Task: estimate the r2SCAN result for CuSr2O2Cl2 [I4/mmm].
Answer: binding energy per atom relative to free atoms 4.63 eV/atom

Q: What does PBE give for rock-salt ZrN [Fm-3m]?
A: The volume per atom is 12.1 Å³/atom.
When it is measured, the volume is 11.99 Å³/atom (diffraction).